Computed values

We ran DFT-PBEsol on the alpha-VIr(100) surface (thickness t = 8.6 Å) and found that its specific surface energy is 3.54 J m-2.
We ran PET-MAD-S 1.6 (machine-learned potential) on ZrNbV4Ir2 in Pm and found that its formation energy per atom is -0.42 eV atom⁻¹.
When TaRuSi in Pnma, no. 62 is calculated with hybrid DFT (HSE06), the density of states N(E) averaged over approximately EF ± 0.4 eV is 0.456 states/eV per atom.
When the BeZnTe2(010) surface in Cm, no. 8 (thickness t = 6.2 Å) is calculated with hybrid DFT (HSE06), the E_vac − E_VBM is 5.84 eV.
We ran DFT-PBEsol on a (110) surface slab of HfTiMnRh (around 9 angstroms thick, outermost manganese swapped out for copper) and found that its average nearest-neighbor distance is 2.584 Å, its geometric thickness (center to center of the outermost atoms) is 6.836 Å and its nearest-neighbour distance from a substitution site to the rest of the slab is 2.549 Å.
When the Ru2Ir3Zn(110) surface in P4/mmm, no. 123 (thickness t = 3.8 Å) is calculated with DFT (LDA), the density of states N(E) averaged over approximately EF ± 0.2 eV is 1.748 states/eV per atom.
When Nb substituting for Se in Na2H4NiSe2O10 in P-1, no. 2 (substituted fraction x = 1/4) is calculated with DD-RSH-CAM, the theoretical largest Eg near the Fermi energy is 4.475 eV, the theoretical ε(lowest unoccupied) − ε(highest occupied) is 4.475 eV, the net spin magnetisation per cell is 3 Bohr magnetons and the largest on-site spin moment is 1.864 Bohr magnetons.
We ran DFT (r2SCAN) on the Mg4PdAl(100) surface in I422, no. 97 (thickness t = 10.1 Å) and found that its work function Φ is 3.59 eV.
When the (11-20) surface of BaCaPt2Ga2 in P-3m1 (6.6 Å film) is calculated with r2SCAN+D3(BJ), the specific surface energy is 1.11 J m-2.
When Sc substituting for Ga (site 2 of 2) in gamma-GaSe in R3m (1 in 14) is calculated with M08-HX, the theoretical largest Eg near the Fermi energy is 3.700 eV and the theoretical ε(lowest unoccupied) − ε(highest occupied) is 3.700 eV. Experiment gives undoped GaSe (R3m) a band gap of 2.1 eV (Photoluminescence).
When the Ca3Zn2Si4(010) surface in C2/m, no. 12 (thickness t = 4.1 Å) is calculated with DFT (LDA) (remark: doubtful), the work function Φ is 3.88 eV.
When the Sc3RhCo2Ge3(010) surface in Amm2, no. 38 (thickness t = 22.1 Å) is calculated with hybrid DFT (HSE06), the work function Φ is 3.45 eV.
We ran DFT (r2SCAN) on the perovskite SrIrO3(001) surface in Pnma, no. 62 (thickness t = 11.0 Å) (remark: doubtful: the gap is so narrow that the bands may be crossed or inverted) and found that its theoretical VBM–CBM gap is 0.10 eV. As measured, bulk SrIrO3 (Pnma) has a band gap of 0 eV (a metal, no gap).
We ran DFT (r2SCAN) on the MgZr3(001) surface in Pmmn, no. 59 (thickness t = 11.0 Å) and found that its average nearest-neighbor distance is 3.045 Å, its distance between the top and bottom atomic planes of the slab is 9.375 Å and its min. internuclear distance is 2.998 Å.
We ran DFT (LDA) on L12 FeNi3 (remark: doubtful: it includes the strain energy of another functional's geometry) and found that its mixing energy relative to Ni and Fe in the Fm-3m structure is -108.5 meV atom⁻¹.
When the MgCu3Zn2(10-10) surface in P6_3/mmc, no. 194 (thickness t = 7.2 Å) is calculated with optPBE-vdW, the work function Φ is 4.57 eV.